Within SG4, a (101̄1)-oriented surface of rhombohedral BaCu₄P₂ (R3̄m) (3.4 Å thick film) is found to have an E_vac − EF of 3.02 eV. Within GW (G0W0 from r2SCAN), O-site Br (Br_O) in zircon-type hafnium(IV) silicate (1 in every 24 substituted) is found to have a calculated occupied-unoccupied gap of 2.914 eV. wurtzite cadmium monoxide was studied in B1WC, where its cell volume per atom equals 16.1 Å3/atom. In the lab, CdO (Fm-3m) shows a volume of 12.95 Å³/atom (diffraction). Within r2SCAN+D3(BJ)-ATM, Al-site Ti (Ti_Al) (site 9 of 9) in triclinic ordered In₀.₁Al₀.₉Sb (P1) (1 in every 18 substituted) (remark: doubtful: the cell isn't fully relaxed) is found to have a net magnetic moment of the simulation cell (spin only) of 1 μ_B and a maximum site-projected spin moment of 0.949 μ_B. Ta-site W (W_Ta) in tetragonal TaNi₉Sb₂ (P4/mmm) (1 in every 4 substituted) was studied in optB88-vdW (remark: doubtful: it includes the strain energy of another functional's geometry), where its energy of substitution equals 1.42 eV. A (010) surface slab of ordered Mg₀.₅Hg₀.₅S (around 9 Å in thickness, indices relative to the ordered structure's axes, outermost Hg exchanged for Pb) was studied in PBEsol+U, where its electron affinity χ equals 4.76 eV. hexagonal Sc₃PdPt₂Sn₃ (P6̄2m) was studied in MS2 (remark: doubtful: the cell and its end members may not have kept one structure), where its ScPtSn–ScPdSn mixing energy (P6̄2m endmembers as reference) equals -6.962 meV/atom. A (100)-oriented surface of tetragonal CaRhGa₃ (I4mm) (12.6 Å thick film) was studied in r2SCAN+rVV10, where its calculated energy band gap equals 0.00 eV. A (101)-oriented surface of tetragonal NbV₄Mn₅ (P4/mmm) (5.6 Å thick film) was studied in HSEsol, where its near-Fermi-level density of states (DOS, window half-width ≈ 0.2 eV) equals 0.475 states/eV per atom. Zr substituting for Ti in TiSn3S2Se6 (P3m1) (1 in 4) was studied in r2SCAN+D3(BJ), where its calculated largest gap near EF equals 0.301 eV and its calculated occupied-unoccupied gap equals 0.301 eV. Within PBEsol, tetragonal silver aluminum ditelluride (P4̄m2) is found to have a G_VRH of 16.34 GPa, a VRH Young's modulus of 44.22 GPa, a single-crystal elastic constant C11 of 77.39 GPa, a single-crystal elastic constant C12 of 29.46 GPa, a single-crystal elastic constant C13 of 43.16 GPa and a single-crystal elastic constant C33 of 66.86 GPa. Within B3PW91, orthorhombic Ta₂SbO₇F (Cmmm) is found to have a calculated energy band gap of 3.49 eV.